rev-vdW-DF2 predicts that CuZr2 (I4/mmm) (remark: doubtful: it includes the strain energy of another functional's geometry) has an E_f of -0.2 eV/atom. Measurements on it find a formation enthalpy of -33 kJ/mol (by calorimetry). r2SCAN+rVV10 predicts that LaYNb2O8 (C2) (-1.5% strain applied along the [010] axis) has a calculated smallest valence-to-conduction band gap at the same k-point of 4.271 eV. GGA-PBEsol gives ScVSi2 (Pmc21) (+3% strain applied along the [001] axis) a lattice constant a of 3.607 Å, a lattice constant b of 5.000 Å, a cell length c of 6.747 Å, a theoretical density of 4.151 g/cm3, an average nearest-neighbor distance of 2.479 Å and a shortest V–neighbor distance in the first coordination shell of 2.598 Å. r²SCAN gives Zr4GeAs7 (Pm) (on the lattice of Zr4GeSb7) an average nearest-neighbor distance of 2.874 Å and an average first-shell bond length around the As site of 3.049 Å. AM05 predicts that Mg2Zn3Se5 (R3m) has a second-order elastic constant C13 of 34.10 GPa, a second-order elastic constant C33 of 95.63 GPa, a second-order elastic constant C44 of 16.95 GPa, a Poisson's ratio (Voigt–Reuss–Hill average) of 0.331, a polycrystalline longitudinal sound velocity of 4.321 km/s and a transverse elastic wave velocity in the polycrystal of 2.171 km/s. PBE+U predicts that RbCrSn3O8 (Cm) has an E_f of -2.2 eV/atom. r²SCAN gives LaInN2 (P4/mmm) (at a pressure of 3 GPa) a lattice constant a of 3.558 Å, a cell length c of 4.952 Å, a theoretical density of 7.462 g/cm3, an average nearest-neighbor distance of 2.476 Å, a shortest In–neighbor distance in the first coordination shell of 2.476 Å and a longest center-to-vertex distance in the In coordination polyhedron of 2.516 Å. GGA-PBEsol predicts that tetragonal VIr (+1.5% biaxial (001) strain at constant perpendicular cell length) (remark: doubtful) has a total energy per atom referenced to zero strain of 11.42 meV per atom. GGA-PBEsol predicts that an atomically thin sheet of ZrSnS4 has an ionization potential of 6.5 eV. GGA-PBEsol gives GaAlSe3 (Cm) a theoretical density of 5.011 g/cm3, an average nearest-neighbor distance of 2.440 Å, a lattice constant a of 16.23 Å, a lattice constant b of 3.794 Å, a cell length c of 7.362 Å and a conventional unit-cell parameter β of 102.7 deg. GGA-PBE predicts that Si8C7Ge (Pm) (+1% biaxial strain in the (100) plane) has a mean atomic volume of 12 Å³/atom. GFN1-xTB (tight binding) predicts that CdZnGa4O8 (F-43m) (+1.2% strain applied along the [110] axis) has a total energy per atom referenced to zero strain of 0.469 meV per atom and a tension-positive uniaxial stress of 0.988 GPa. GGA-PBEsol predicts that forsterite (Mg2SiO4) (at a pressure of 3 GPa) has a longest center-to-vertex distance in the Mg coordination polyhedron of 2.187 Å and a relative volume change of -2.251 %. r2SCAN0 predicts that ilmenite-type MnSnO3 (R-3) has a calculated energy gap of 3.6 eV. GGA-PBE predicts that InGaAs2 (Cm) (-2.4% strain applied along the [100] axis) has a lattice constant a of 21.44 Å, a lattice constant b of 4.262 Å, a cell length c of 7.296 Å, a theoretical density of 5.265 g/cm3, an average nearest-neighbor distance of 2.524 Å and a shortest As–neighbor distance in the first coordination shell of 2.453 Å. GGA-PBE predicts that YSc2AlN4 (R3m) has a calculated energy gap of 0.2 eV.